Q: What does DFT-LDA give for Ga3AlSb3As (Cm)?
A: The formation energy is -0.19 eV/atom.

Task: estimate the r²SCAN result for BaGa (R-3m) (-1.5% uniaxial strain along [11-20]).
Answer: lowest optical phonon at the zone centre (negative if imaginary) 40.32 cm⁻¹

Task: estimate the r²SCAN result for Sc4SiSeS2 (#10).
Answer: resistivity at 300 K 22.6 μΩ cm

Q: What does r²SCAN give for Na4BaP2 (R-3m)?
A: The calculated smallest direct gap is 1.458 eV.

Task: estimate the rVV10+SOC result for Ba2HfS2Se2 (#139) (+1.2% biaxial strain parallel to (001)) (remark: without LO-TO splitting).
Answer: highest zone-center phonon 315 cm-1

Q: What does BLYP give for Lu2BiPO8 (C2)?
A: The calculated band gap is 1.59 eV.

Q: What does PET-OMat-S (machine-learned potential) give for 2H-AlP?
A: The mean lattice thermal conductivity at 300 K is 79.75 W/(m K), the lattice thermal conductivity across the c axis at 300 K is 80.71 W/(m K), the lattice thermal conductivity along the c axis at 300 K is 77.82 W/(m K) and the mean lattice thermal conductivity at 300 K with a single isotope of each element is 79.75 W/(m K).
Experimentally, AlP (cubic, F-43m) has a thermal conductivity of 92 W/(m K). Experimentally, AlP (zincblende, F-43m) has a thermal conductivity of 0.9 W/(cm K), or 90 W/(m K).

Task: estimate the HISS result for MgHgPb2As3P (#1) (same cell size and shape as MgHgSn2As3P).
Answer: calculated band gap 0.30 eV

Task: estimate the HSE result for Ra2ZnWO6 (Fm-3m).
Answer: bulk modulus 132 GPa

Q: What does r²SCAN give for tetragonal BaPbO3?
A: The volume is 15.8 Å³/atom.
When BaPbO3 (C2/m) is measured, the volume is 15.47 Å³/atom (diffraction).

Q: What does PET-OMAD-S (machine-learned potential) give for GaAl2P2As (#119) (remark: without LO-TO splitting)?
A: The highest zone-center phonon is 430 cm-1.

Task: estimate the mBJ result for SrCa3S4 (Cmmm) (remark: doubtful).
Answer: electron effective mass 0.51 m_e